Simulation summary

Calculations on GaAlNSb [Pmn2_1, No. 31] with vdW-DF-C09 yield a theoretical bandgap energy of 0.00 eV.
Calculations on Ag2Al2STeSe2 [C2, No. 5] ((001)-plane biaxial strain: -1%) with AM05 yield a theoretical bandgap energy of 1.52 eV.
With DFT-PBEsol, we obtain for Mn8B3C [P422] a theoretical bandgap energy of 0.00 eV.
Calculations on CrRh2Sn [I4/mmm, No. 139] (-1% strain applied along the [110] axis) with HSE03 yield a theoretical bandgap energy of 0.00 eV.
Calculations on In2Si2O7 [Fd-3m] with r²SCAN+D3(BJ)-ATM yield a theoretical bandgap energy of 2.71 eV.
With DFT-HSE06, we obtain for VAg4 [C2/m, No. 12] a theoretical bandgap energy of 0.00 eV.
With DFT-r2SCAN, we obtain for MnP-type PdSi [Pnma] (-1.2% biaxial strain in the (100) plane) a theoretical bandgap energy of 0.00 eV. Experimentally, unstrained PdSi (B31, Pnma) has a band gap of 0 eV (a metal, no gap).
With vdW-DF3-opt2, we obtain for Sr2Zn4AlGaGe2 [Amm2, No. 38] a theoretical bandgap energy of 0.00 eV.
Calculations on AuPbCl3 [Pm, No. 6] (lattice fixed to that of AgPbCl3) with DFT-HSE06 yield a theoretical bandgap energy of 4.30 eV.
Calculations on Co5Li [P4/mmm, No. 123] with DFT-PBEsol yield a theoretical bandgap energy of 0.00 eV.
Calculations on Cd4Zn2Se2Te3S [P1, No. 1] ((100)-plane biaxial strain: +2%) with TM yield a theoretical bandgap energy of 0.92 eV.
With DFT-HSE06, we obtain for NbRhNi4 [F-43m, No. 216] a theoretical bandgap energy of 0.00 eV.
With DD-PBE0, we obtain for CdHgZn2Se4 [P3m1] (+2.25% shear strain between [11-20] and [1-100]) a theoretical bandgap energy of 0.91 eV.
With DFT-r2SCAN, we obtain for PtCu2 [P-62m, No. 189] (lattice fixed to that of NiCu2) a theoretical bandgap energy of 0.00 eV.
Calculations on Ru3GeSi2 [P4/mmm, No. 123] with DFT-HSE06 yield a theoretical bandgap energy of 0.00 eV.
With PBE0-1/3, we obtain for Sc2GaN3 [P-3m1] (-1% biaxial strain in the (0001) plane) a theoretical bandgap energy of 3.22 eV.
With evGW0@r²SCAN, we obtain for Sr2AuAs [R3m, No. 160] a theoretical bandgap energy of 0.81 eV.
With HISS, we obtain for VPd7 [I4/mmm, No. 139] (+2% strain applied along the [110] axis) a theoretical bandgap energy of 0.00 eV.
With HSEsol, we obtain for LaPt [P6_3/mmc, No. 194] a theoretical bandgap energy of 0.00 eV. As measured, LaPt (Cmcm) has a band gap of 0 eV (a metal, no gap).
Calculations on LiCl [F-43m] with DD-r²SCANH yield a theoretical bandgap energy of 9.49 eV. In experiments on LiCl (NaCl structure, Fm-3m), the band gap is 9.4 eV.
Calculations on SnPbGe2 [P3m1, No. 156] with DFT-HSE06 yield a theoretical bandgap energy of 0.00 eV.
With GW (G₀W₀@HSE06), we obtain for scheelite-type barium molybdate [I4_1/a, No. 88] a theoretical bandgap energy of 6.77 eV. Measurements on BaMoO4 (I41/a) find an optical gap of 4.5 eV (scheelite, powder, ball-milled 5 h at 500 rpm, crystallite size 24 nm, UV-Vis absorption).
With DFT-PBEsol, we obtain for rutile tin dioxide ((100)-plane biaxial strain: -0.75%) a theoretical bandgap energy of 0.96 eV. In experiments on unstrained SnO2 (rutile, P42/mnm), the band gap is 3.7 eV (0 K).
With DFT-PBEsol, we obtain for Pt3Al [Pm-3m, No. 221] ((110)-plane biaxial strain: -1.6%) a theoretical bandgap energy of 0.00 eV.
With HSE06+D3(BJ), we obtain for Hg3Sb2AsP3 [P31m, No. 157] (remark: doubtful: it relaxed to a cell whose proportions differ from the given one's by over 8%) a theoretical bandgap energy of 0.00 eV.
With DFT-PBEsol, we obtain for scheelite-type lutetium orthovanadate [I4_1/a, No. 88] a theoretical bandgap energy of 2.50 eV. When LuVO4 (I41/amd) is measured, the band gap is 3.76 eV (optical absorption).
With DFT-HSE06, we obtain for Mg2AgAlSe4 [I-42m] a theoretical bandgap energy of 2.87 eV.
Calculations on ScInSSe [R3m, No. 160] with DFT-HSE06 yield a theoretical bandgap energy of 0.48 eV.
Calculations on Mg2ZrN2 [P-3m1, No. 164] (-3% strain along the [0001] axis, no transverse cell relaxation) with DFT-HSE06 yield a theoretical bandgap energy of 0.00 eV.
Calculations on AuC2N3 [Cmcm, No. 63] ((001)-plane biaxial strain: -2.4%) with DFT (LDA) yield a theoretical bandgap energy of 2.22 eV.
Calculations on MgRh5 [R32, No. 155] (ε_biax = +2.4% in the (0001) plane, all other strains zero) with WC yield a theoretical bandgap energy of 0.00 eV.
Calculations on Cs2NaGaH6 [Fm-3m, No. 225] (lattice fixed to that of Cs2NaInH6) with DFT-r2SCAN yield a theoretical bandgap energy of 1.38 eV.